At the DFT-LDA level, a neutral gallium antisite on the tellurium site (next to 6 Ga) in In2Ga2STe3 in #160 (simulation box of 32 atoms) shows a density of states within about 0.4 eV of the Fermi level of 0.368 states/eV per atom.
At the r2SCAN meta-GGA level, the (11-20) face of SrAg2Zn in #160 (4.5 Å slab) shows a theoretical band gap of 0.00 eV.
At the DFT (PBEsol) level, FeCoPt4Ni2 in I4/mmm shows a formation energy of -0.13 eV/atom.
According to r2SCAN meta-GGA, Ti3Fe8Pt in #156 (remark: doubtful) has a density of states within about 0.4 eV of the Fermi level of 0.745 states/eV per atom, a spin polarisation near the Fermi level of -35.57 % and a largest spin moment on one atom of 2.657 μB.
According to rev-vdW-DF2, PdTa2S4Te2 in #12 has a density of states within about 0.4 eV of the Fermi level of 0.228 states/eV per atom.
According to v2-sregTM, the (10-10) face of CaLa2Te3 in #164 (7.8 Å slab) has a density of states within about 0.2 eV of the Fermi level of 1.072 states/eV per atom.
At the CAM-B3LYP level, HgZn4SSe4 in F222 shows a theoretical band gap of 4.64 eV.
At the HSE06 hybrid DFT level, SrAu3Sn3 in #59 shows a density of states within about 0.4 eV of the Fermi level of 0.272 states/eV per atom.
At the r2SCAN+rVV10 level, Cr3Rh4 in #139 shows a density of states within about 0.2 eV of the Fermi level of 0.902 states/eV per atom.
At the SevenNet-0 (machine-learned potential) level, a neutral selenium vacancy (site 1 of 2) in scandium monoselenide in #194 (Sc-rich limit, 32-atom supercell) shows a formation energy of 0.34 eV.
At the HSE06 hybrid DFT level, Y4PdAg2Ga in #166 (remark: doubtful: it includes the strain energy of another functional's geometry) shows a formation energy of -0.61 eV/atom.
At the rigid-ion Morse (force field) level, the (001) face of scandium chromite in #62 (7.5 Å slab) (remark: not the ground state) shows a surface energy of 2.42 J/m2.
According to r2SCAN meta-GGA, Ti3GaC in #12 has a formation energy of -0.71 eV/atom.
According to DFT (PBEsol), the (10-10) face of Rh2Au3Zn4 in #164 (14.8 Å slab) has a density of states within about 0.2 eV of the Fermi level of 0.354 states/eV per atom.
At the HSE06 hybrid DFT level, N substituting for O (3-fold site) in CaH12O6Cl2 in P321 (1 in 12) shows a substitution energy of 4.27 eV.
According to DFT-LDA, Ba2SrSn2Sb4 in #12 has a density of states within about 0.2 eV of the Fermi level of 0.273 states/eV per atom.
At the r2SCAN meta-GGA level, Ru6Pt in P-3m1 shows a lattice constant a of 2.711 Å and a lattice constant c of 30.26 Å.
According to r2SCAN meta-GGA, CeSi2 in I41/amd has a density of states within about 0.4 eV of the Fermi level of 1.929 states/eV per atom.
According to MACE-MPA-0 (machine-learned potential), a rhodium substitutional on iridium in CrFe4Ir in #216 (1 of 4 replaced) has a substitution energy of 0.19 eV.
At the r2SCAN meta-GGA level, SrPb2TeSe2 in #44 shows a volume of 32.0 Å³/atom.
According to DFT-LDA, Mg2AgGaSe4 in #121 has a volume of 24.4 Å³/atom.
According to optB88-vdW, TaNbN in #164 has a density of states within about 0.4 eV of the Fermi level of 0.446 states/eV per atom.
At the DFT (PBEsol) level, the (010) face of ZnBi2O4 in #12 (8.5 Å slab) shows an ionization potential of 5.15 eV.
According to HSE06 hybrid DFT, a sulfur substitutional on selenium (site 1 of 2) in Ag2Ga2Se3Te in #5 (1 of 12 replaced) has a theoretical widest gap near the Fermi level of 1.373 eV and a theoretical gap between filled and empty levels of 1.373 eV.
At the PBEsol+SOC level, the (100) face of Ta5Co in #12 (4.8 Å slab) shows a surface energy of 3.07 J/m2.
According to DFT (PBEsol), CrGeO4 in I41md has a bulk modulus of 248 GPa.
At the mBEEF level, NbNi3 in #194 shows a volume of 11.9 Å³/atom. Experimentally, NbNi3 (Pmmn) has a volume of 12.32 Å³/atom (diffraction).
At the DFT (PBEsol) level, Co5Ni4CuAg2 in #8 shows a mean distance from Cu to its 12 nearest neighbours of 2.560 Å and a mean distance from Ag to its 12 nearest neighbours of 2.597 Å.
At the optB88-vdW level, Hf2Zr5C3N4 in Cm shows a density of states within about 0.4 eV of the Fermi level of 0.237 states/eV per atom.
At the MS1 level, Sb substituting for Ge in inverse Heusler Mn2CoGe in F-43m (1 in 8) (remark: doubtful) shows a density of states within about 0.4 eV of the Fermi level of 0.440 states/eV per atom, a spin polarisation near the Fermi level of 93.93 %, a net spin moment of the cell of 25 μB and a largest spin moment on one atom of 3.104 μB.
At the MACE-MPA-0 (machine-learned potential) level, ScZrTiAl in #129 shows an elastic constant C44 of 61.87 GPa, a Poisson's ratio (Hill average) of 0.286, a longitudinal speed of sound in a polycrystal of 5.988 km/s, a transverse speed of sound in a polycrystal of 3.280 km/s and an elastic Debye temperature of 403.8 K.
According to HSE06 hybrid DFT, the (100) surface of KMnCl3 in P4/mbm (10.3 Å film) (remark: not the ground state) has a largest spin moment on one atom of 4.603 μB.